BeMgO₂ (112̄0) surface (P3m1), 9.1 Å thick by GGA-PBE => surface energy 0.53 J/m²
NbW₂Mo₂ (I4mm) by PET-MAD-S 1.6 (machine-learned potential) => formation energy -0.03 eV per atom
KCrS2 (R-3m), Sr substituting for K, 25% Sr by r²SCAN => net spin moment of the cell 13 μB, largest spin moment on one atom 3.615 μB
InGaAl₂Se₆ (R3) by HSEsol (remark: doubtful: it includes the strain energy of another functional's geometry) => energy of mixing from GaAlSe3 and InAlSe3 in the R32 structure 2.746 meV/atom
CdHgZnS3 (Cm), (010) surface, 8.1 Å film by GGA-PBE => mean distance to the nearest neighbour 2.384 Å, distance between the film's outermost nuclei 6.554 Å, shortest distance between two atoms 2.281 Å
trigonal Te (0001) surface, 17.9 Å thick by LDA (remark: doubtful) => ionization energy 5.31 eV; vs experiment: Te (P3121): ionisation energy 4.9 eV (photoemission threshold)
GeSi₂ (P3m1), neutral Si vacancy defect (site 6 of 8), Si-rich environment, 36 atoms per supercell by GGA-PBEsol => formation energy 3.17 eV
orthorhombic PdSi, neutral Pd vacancy defect, 32-atom simulation cell by GGA-PBE => density of states within about 0.4 eV of the Fermi level 0.284 states/eV per atom
GeSi2N4 (Pm), Sb substituting for Ge (site 2 of 2), 1 in 4 by PBEsol+D3(BJ) => theoretical widest gap near the Fermi level 1.772 eV, theoretical gap between filled and empty levels 0.000 eV
Sn2GeSiO8 (Cmm2), neutral Sn vacancy (site 1 of 2), 24-atom cell, from the pure elements by MACE-MPA-0 (machine-learned potential) => formation energy 10.41 eV
hexagonal GaTe (P6₃/mmc) by PBEsol+D3(BJ) (remark: doubtful) => density of states within about 0.2 eV of the Fermi level 0.016 states/eV per atom
Ta₂VC₃ (P3̄m1), neutral Ta on the vanadium site, 24-atom simulation cell by GGA-PBE => mean outward shift of the defect site's first shell of neighbours 0.039 Å, largest shift of a host atom 0.042 Å
zinc-blende BP (F4̄3m) by PET-OMat-S (machine-learned potential) => volume 11.7 Å³ per atom; vs experiment: volume 11.68 Å³/atom (diffraction)
BiInSe₃ (R3m), atomically thin sheet, layer number N = 1 by RPBE+D3(BJ) (remark: doubtful) => electron affinity 4.41 eV
YSc₂Al₃N₆ (Cm) by LDA => theoretical band gap 0.90 eV
HfTi3O8 (C222), S substituting for O (site 1 of 3), 1 in 24 by GGA-PBE (remark: doubtful: it includes the strain energy of another functional's geometry) => substitution energy 4.03 eV
ScBC (P63/mmc), (11-20) surface, 7.3 Å film by GGA-PBEsol => surface energy 2.58 J/m²
TiTa₃Nb₂C₃ (Cm), neutral Ta vacancy defect (site 3 of 3), 27-atom simulation cell by LDA => density of states within about 0.4 eV of the Fermi level 0.581 states/eV per atom
MoReS4 (Pmma), sheet, 3 layers by PBE+D3(BJ) => mean distance to the nearest neighbour 2.389 Å, height between the outermost atoms 15.40 Å, mean spacing of the layers 6.050 Å
TaNiB₂ (001) surface (Pnma), 12.2 Å thick by r²SCAN => work function 4.85 eV
zinc-blende GaSb (F-43m), (110) surface, 8.8 Å film by PBE+rVV10L => ionization energy 4.55 eV; vs experiment: ionisation energy 4.79 eV (single crystal, (110) face, 1x1 surface)
In₂SeS (P3̄m1), atomically thin sheet, layer number N = 1 by rSCAN (remark: doubtful) => ionization energy 6.45 eV
MnSiSb₂ (112̄0) surface (P3m1), 5.9 Å thick by MACE-MPA-0 (machine-learned potential) => surface energy 0.23 J/m²
fcc Ir (Fm-3m) by GGA-PBEsol => density of states within about 0.4 eV of the Fermi level 0.928 states/eV per atom